monoclinic Mg₃BeH₄F₄ (C2, monoclinic) was studied in DFT (PBEsol), where its volume equals 18.8 Å³/atom. hexagonal LaHf₃ (P-6m2, hexagonal) was studied in HSE06 hybrid DFT, where its density of states within about 0.2 eV of the Fermi level equals 0.804 states/eV per atom and its mean Fermi velocity equals 3.276 10⁵ m/s. Within r²SCAN+D3(BJ)-ATM, monoclinic ZrSe₂I₂ (C2/m, monoclinic) is found to have an electron effective mass of 1.07 m_e. Within rigid-ion Morse (force field), Zn5NiO6 (C2/m) is found to have a volume of 9.1 Å³/atom. scheelite-type BaWO4 (I41/a) (at 3 GPa) was studied in DFT (PBEsol), where its lowest optical phonon at the zone centre (negative if imaginary) equals 56.00 cm⁻¹, its mean electronic relative permittivity equals 3.675, its long-wavelength refractive index (mean over directions) equals 1.917 and its birefringence (extraordinary less ordinary index) equals 0.006. In the lab, BaWO4 (I41/a) at ambient pressure shows a refractive index of 1.84. Within DFT (PBEsol), rhombohedral CaIn₂P₂ (R-3m, rhombohedral) is found to have a shear modulus (Hill average) of 36.63 GPa, a Young's modulus (Hill average) of 91.04 GPa, an elastic constant C11 of 117.2 GPa, an elastic constant C12 of 28.74 GPa and an elastic constant C13 of 32.96 GPa. Within r²SCAN+rVV10, A15 Nb₃Au is found to have a density of states within about 0.4 eV of the Fermi level of 1.130 states/eV per atom. orthorhombic NaC (Immm, orthorhombic) was studied in PBE0, where its calculated band gap equals 5.53 eV. Within BEEF-vdW, orthorhombic Ti₃Ru (Cmcm, orthorhombic) is found to have a volume of 15.7 Å³/atom. Within SOGGA, orthorhombic Cd₃Cu (Pmm2, orthorhombic) (on the lattice of Ag3Cu) (remark: doubtful) is found to have a mean Fermi velocity of 13.01 10⁵ m/s. monoclinic PtS₆F₂ (C2/m, monoclinic) (on the lattice of NiS6F2) was studied in DD-r²SCANH+SOC, where its calculated band gap equals 2.78 eV. monoclinic In₃AsS₃ (Cm, monoclinic) (+4.5% uniaxial strain along [001]) was studied in RS-DDH, where its calculated band gap equals 0.96 eV. monoclinic In₂AlGaP₂Sb₂ (Cm, monoclinic) (-2.4% biaxial strain in the (010) plane) was studied in DFT (PBEsol), where its volume equals 26.0 Å³/atom. Na3Li2I5 (Imm2) was studied in r2SCAN meta-GGA, where its formation energy equals -1.51 eV/atom. Within r2SCAN meta-GGA, ilmenite ZnSnO₃ (-3% biaxial strain in the (0001) plane) is found to have a static dielectric constant of 12.3. monoclinic AgSn (P2₁/m, monoclinic) was studied in DFT (PBEsol), where its volume equals 21.2 Å³/atom. Within r2SCAN meta-GGA, trigonal In₂Ga₂PSb₃ (P3m1, trigonal) (+0.8% uniaxial strain along [0001]) is found to have a volume of 29.9 Å³/atom. Within r2SCAN meta-GGA, monoclinic SrAs₃ (C2/m, monoclinic) (remark: without LO-TO splitting) is found to have a highest zone-center phonon of 250 cm-1. rhombohedral ZnCrF₆ (R-3, rhombohedral) (+2.4% uniaxial strain along [0001]) was studied in MACE-MPA-0 (machine-learned potential) (remark: without LO-TO splitting), where its highest zone-center phonon equals 562 cm-1. Within DFT (PBEsol), orthorhombic AuAs (Imma, orthorhombic) (remark: without LO-TO splitting) is found to have a highest zone-center phonon of 250 cm-1. hexagonal BaCuP (P6₃/mmc, hexagonal) was studied in r2SCAN meta-GGA, where its volume equals 23.3 Å³/atom. Within HSE06 hybrid DFT, tetragonal SnGeO₄ (I-4m2, tetragonal) (at 10 GPa) is found to have a calculated smallest direct gap of 4.391 eV. tetragonal AlB₂N₂P (I-4m2, tetragonal) (-1.5% uniaxial strain along [110]) was studied in DFT (PBEsol), where its lowest optical phonon at the zone centre (negative if imaginary) equals 277.2 cm⁻¹, its mean lattice thermal conductivity at 300 K equals 76.92 W/(m K), its lattice thermal conductivity across the c axis at 300 K equals 84.24 W/(m K) and its mean lattice thermal conductivity at 300 K with a single isotope of each element equals 79.31 W/(m K). orthorhombic Hg₃S₂Se (Immm, orthorhombic) (on the lattice of Cd3S2Se) was studied in r2SCAN meta-GGA, where its density of states within about 0.2 eV of the Fermi level equals 0.420 states/eV per atom. rhombohedral BaSbO₃ (R-3, rhombohedral) (-0.75% biaxial strain in the (11-20) plane) was studied in HISS+SOC, where its calculated smallest direct gap equals 3.433 eV, its energy relative to the unstrained cell equals 1.087 meV/atom and its mean in-plane stress, positive in tension equals -1.681 GPa. When unstrained BaSbO3 (breathing-distorted cubic perovskite, Fm-3m) is measured, the smallest direct gap is 2.54 eV (powder, 300 K, diffuse reflectance spectroscopy). triclinic CsTlAg₂Br₃Cl (P1, triclinic) was studied in r2SCAN meta-GGA, where its density equals 4.921 g/cm³, its mean distance to the nearest neighbour equals 2.664 Å, its lattice constant a equals 6.777 Å, its lattice constant b equals 7.060 Å, its lattice constant c equals 7.279 Å and its mean distance from Ag to its 2 nearest neighbours equals 2.475 Å. monoclinic Sn₄S₃Te (C2/m, monoclinic) (on the lattice of Pb4S3Te) was studied in HSE06 hybrid DFT, where its calculated smallest direct gap equals 0.307 eV. tetragonal TaRu₅Al₄ (P4/mmm, tetragonal) was studied in BEEF-vdW, where its density of states within about 0.2 eV of the Fermi level equals 0.610 states/eV per atom. Within revTPSS, tetragonal zircon BiVO₄ (+3% uniaxial strain along [001]) is found to have an energy relative to the unstrained cell of 7.986 meV/atom and a uniaxial stress, positive in tension of 5.841 GPa. Within r2SCAN meta-GGA, orthorhombic Rb₂H₄SeSI₂ (Pmm2, orthorhombic) is found to have a mean distance from S to its 2 nearest neighbours of 1.354 Å. trigonal Ca₂CdO₃ (P-3m1, trigonal) (on the lattice of Ca2MgO3) was studied in r²SCAN+D4, where its static dielectric constant equals 11.4. Ta2W2O11 (R-3m) was studied in HSE06+D3, where its volume equals 15.8 Å³/atom.